Pt3Ni [Pmmm], Co substituting for Ni, 1 in 8
functional: DFT-r2SCAN
remark: doubtful: it includes the strain energy of another functional's geometry
ΔE_sub: -0.19 eV

HfZrMoRh [F-43m], Ag at the Rh position, 1 in 8
functional: vdW-DF-C09
remark: doubtful: it includes the strain energy of another functional's geometry
ΔE_sub: 1.60 eV

ordered Mg0.5Zn0.5La [Fm-3m], neutral antisite Mg on the La sublattice, 32-atom cell
functional: DFT-PBEsol
near-Fermi-level density of states (DOS, window half-width ≈ 0.4 eV): 0.939 states/eV per atom

WMo3STe7 [Cm]
functional: rVV10
computed largest energy gap near the Fermi level: 0.559 eV
computed energy gap between occupied and unoccupied states: 0.559 eV

double perovskite Ba2MgUO6
functional: HSEsol+SOC
computed largest energy gap near the Fermi level: 3.669 eV
computed energy gap between occupied and unoccupied states: 3.669 eV

Zr2Ag [I4/mmm]
functional: DFT-r2SCAN
near-Fermi-level density of states (DOS, window half-width ≈ 0.4 eV): 0.657 states/eV per atom

Ca2Hf3O8 [C2/m], (100) facet, 5.2 Å film
functional: HSEsol
computed band-gap energy: 4.46 eV

CaYPd6 [P4/mmm], neutral antisite Y on the Pd sublattice (next to 4 Ca and 8 Pd), 32-atom cell
functional: r2SCAN+SOC
near-Fermi-level density of states (DOS, window half-width ≈ 0.4 eV): 0.397 states/eV per atom

CaScSe2 [R-3m], (11-20) facet, 3.9 Å film
functional: DFT (LDA)
remark: doubtful: it includes the strain energy of another functional's geometry
surface energy per unit area: 0.92 J/m²

Zn3RuOs2F18 [P3]
functional: SOGGA
heat of formation: -1.77 eV/atom

La2YNi [P4mm], Pt at the Ni position, 1 in 8
functional: SevenNet-l3i5 (machine-learned potential)
ΔE_sub: -1.92 eV

BaAlSiF [P4/nmm], (100) surface, 12.6 Å film
functional: DFT-r2SCAN
mean nearest-neighbour (NN) spacing: 2.535 Å
extent of the slab's atomic coordinates along the surface normal: 10.82 Å
minimum atomic pair distance r_min: 2.430 Å

4Hb-TaSe2 [P63/mmc], Sc substituting for Ta (site 1 of 2), 1 in 16
functional: HSE06+D3(BJ)
remark: doubtful: the cells may differ in a second way, such as a distortion that only some of them made, so their differences needn't come from the stated change
ΔE_sub: -2.27 eV

Y2CoZn [P4/mmm], (110) facet, 9.6 Å film
functional: DFT (LDA)
work function Φ: 3.51 eV

CaLaSe2 [P4/mmm]
functional: rSCAN
heat of formation: -2.24 eV/atom

Mn3Ge [Pm-3m]
functional: DFT-r2SCAN
near-Fermi-level density of states (DOS, window half-width ≈ 0.4 eV): 0.742 states/eV per atom
spin polarisation near the Fermi level: -33.91 %
max. atomic spin moment ms: 3.253 Bohr magnetons
expt.: Mn3Ge (P63/mmc): ordered moment 2.5 μB (for Mn, roughly, at 100 K, by neutron diffraction, on a powder)